Simulation summary

## B₃AlP₄ [P4̄m2, No. 115], Se substituting for P (next to 4 B), Se doping level: 6.25%
DFT (PBEsol) results
lattice parameter along the a axis: 3.343 Å
unit cell dimension c: 9.778 Å
avg. dopant–NN distance (4 neighbors): 2.136 Å
relative change in mean atomic volume: 1.041 %

## Sn₄GeSeTe₄ [R3m, No. 160]
DFT (PBEsol) results
lattice parameter along the a axis: 4.338 Å
unit cell dimension c: 53.66 Å

## HfTi₂N₃ [P3̄m1, No. 164]
DFT (PBE) results
lattice parameter along the a axis: 3.094 Å
unit cell dimension c: 7.486 Å

## AgCuAl₆ [P4/mmm, No. 123], Zn substituting for Cu, sublattice concentration 1/4
DFT-LDA results
lattice parameter along the a axis: 5.581 Å
unit cell dimension c: 3.942 Å
avg. dopant–NN distance (12 neighbors): 2.798 Å
relative change in mean atomic volume: 0.715 %

## HfSiSe [P4/nmm]
DFT (PBEsol) results
lattice parameter along the a axis: 3.548 Å
unit cell dimension c: 8.436 Å
density: 8.929 g/cm^3
mean nearest-neighbor separation: 2.650 Å
Hf–neighbour distance averaged over the 9 closest atoms: 2.787 Å
experimental value: a = 3.63, c = 8.32 Å (tetragonal), density = 8.65 g/cm³ (tetragonal, X-ray density)

## ordered CsCl₀.₅Br₀.₅ [P4/mmm, No. 123], S substituting for Br, +1.2% (001) epitaxial strain, dopant fraction 1/8
DFT (PBEsol) results
lattice parameter along the a axis: 4.203 Å
unit cell dimension c: 8.287 Å
avg. dopant–NN distance (14 neighbors): 3.868 Å
relative change in mean atomic volume: 0.114 %

## CoFe [P6̄m2, No. 187]
DFT (PBE) results
lattice parameter along the a axis: 2.499 Å
unit cell dimension c: 4.200 Å
density: 8.390 g/cm^3
mean nearest-neighbor separation: 2.499 Å
shortest interatomic distance d_min: 2.499 Å
experimental value: CoFe (wairauite, Pm-3m): density = 8.2 g/cm³

## jacutingaite (Pt₂HgSe₃), Au substituting for Pt (6-fold site), Au doping level: 25%
DFT (r2SCAN) results
lattice parameter along the a axis: 7.561 Å
unit cell dimension c: 5.296 Å
avg. dopant–NN distance (6 neighbors): 2.652 Å
relative change in mean atomic volume: 1.494 %

## Ge3Si3N8 [C2], Al substituting for Ge (site 1 of 2), 1 in 6
DFT (PBE) results
lattice parameter along the a axis: 9.412 Å
cell parameter along the b axis: 6.696 Å
unit cell dimension c: 6.616 Å
avg. dopant–NN distance (4 neighbors): 1.857 Å
relative change in mean atomic volume: 0.148 %

## Mo [Im3̄m, No. 229], Nb at a substitutional site, sublattice concentration 1/32
DFT-LDA results
lattice parameter along the a axis: 3.114 Å
avg. dopant–NN distance (8 neighbors): 2.713 Å
relative change in mean atomic volume: 0.366 %

## CsO [Immm, No. 71], S substituting for O, sublattice concentration 1/16
DFT (r2SCAN) results
lattice parameter along the a axis: 4.387 Å
cell parameter along the b axis: 6.544 Å
unit cell dimension c: 7.642 Å
mean distance between the dopant and the closest atom: 1.685 Å
relative change in mean atomic volume: 3.776 %

## MgIn₂Se₄ [R3̄m, No. 166]
rev-vdW-DF2 results
lattice parameter along the a axis: 4.096 Å
unit cell dimension c: 39.89 Å
experimental value: a = 4.03, c = 39.7 Å

## In₂GaAlP₄ [P3m1, No. 156], Sn substituting for Al, sublattice concentration 1/4
DFT (PBEsol) results
lattice parameter along the a axis: 4.031 Å
unit cell dimension c: 13.18 Å
avg. dopant–NN distance (4 neighbors): 2.575 Å
relative change in mean atomic volume: 1.947 %

## ordered Zr₀.₅Ti₀.₅Si [Pmn2₁, No. 31], Ge substituting for Si (next to 2 Si, 4 Ti and 3 Zr), Ge doping level: 6.25%
DFT (PBEsol) results
lattice parameter along the a axis: 3.707 Å
cell parameter along the b axis: 6.707 Å
unit cell dimension c: 5.147 Å
avg. dopant–NN distance (9 neighbors): 2.665 Å
relative change in mean atomic volume: 0.427 %

## HfNiGeSi [Pmn2₁, No. 31]
DFT (PBEsol) results
lattice parameter along the a axis: 3.882 Å
cell parameter along the b axis: 5.728 Å
unit cell dimension c: 5.307 Å
density: 9.509 g/cm^3
mean nearest-neighbor separation: 2.438 Å
shortest interatomic distance d_min: 2.330 Å

## Li4Rh2HgSi [R3m], Ga substituting for Si, 1 in 4
DFT-LDA results
lattice parameter along the a axis: 4.179 Å
unit cell dimension c: 20.86 Å
avg. dopant–NN distance (8 neighbors): 2.543 Å
relative change in mean atomic volume: 0.859 %

## AgCuAl [C2/m]
DFT (PBEsol) results
lattice parameter along the a axis: 13.73 Å
cell parameter along the b axis: 2.897 Å
unit cell dimension c: 4.554 Å
density: 7.592 g/cm^3
mean nearest-neighbor separation: 2.584 Å
conventional unit-cell parameter β: 106.6 °

## In2O3 [P3121]
DFT (PBEsol) results
lattice parameter along the a axis: 5.353 Å
unit cell dimension c: 7.357 Å
density: 7.576 g/cm^3
mean nearest-neighbor separation: 2.134 Å
shortest interatomic distance d_min: 2.120 Å
experimental value: In2O3 (cubic bixbyite, Ia-3): density = 7.17 g/cm³ (298 K)

## ZrTaN₂ [P3̄m1, No. 164]
DFT (PBEsol) results
lattice parameter along the a axis: 3.001 Å
unit cell dimension c: 5.839 Å
density: 10.95 g/cm^3
mean nearest-neighbor separation: 2.235 Å
shortest interatomic distance d_min: 2.204 Å

## InGaNAs [R3m, No. 160], C substituting for N, sublattice concentration 1/7
DFT (PBE) results
lattice parameter along the a axis: 3.789 Å
unit cell dimension c: 19.00 Å
mean distance between the dopant and the closest atom: 1.971 Å
relative change in mean atomic volume: 0.054 %

## Cd2TiSnO6 [R3]
DFT (r2SCAN) results
lattice parameter along the a axis: 5.387 Å
unit cell dimension c: 14.96 Å

## alpha-GeTe [R3m]
DFT (PBE) results
lattice parameter along the a axis: 4.226 Å
density: 5.903 g/cm^3
mean nearest-neighbor separation: 2.851 Å
shortest interatomic distance d_min: 2.851 Å
experimental value: a = 4.165, c = 10.67 Å (rhombohedral distorted rocksalt, 309 K, hexagonal setting, neutron powder diffraction), density = 6.2 g/cm³

## β-Ga2O3 [C2/m]
DFT-LDA results
lattice parameter along the a axis: 12.14 Å
cell parameter along the b axis: 3.020 Å
unit cell dimension c: 5.759 Å
density: 6.069 g/cm^3
mean nearest-neighbor separation: 1.850 Å
conventional unit-cell parameter β: 103.7 °
experimental value: a = 4.982, c = 13.433 Å (298 K, on the paper's own axes), density = 5.9 g/cm³ (β)

## ZrNCl, S substituting for Cl in a sheet, sublattice concentration 1/8
DFT (PBEsol) results
lattice parameter along the a axis: 3.510 Å
cell parameter along the b axis: 4.107 Å
geometric thickness (center to center of the outermost atoms): 5.657 Å
avg. dopant–NN distance (2 neighbors): 2.592 Å
per-atom area change ΔA/A_0: -0.141 %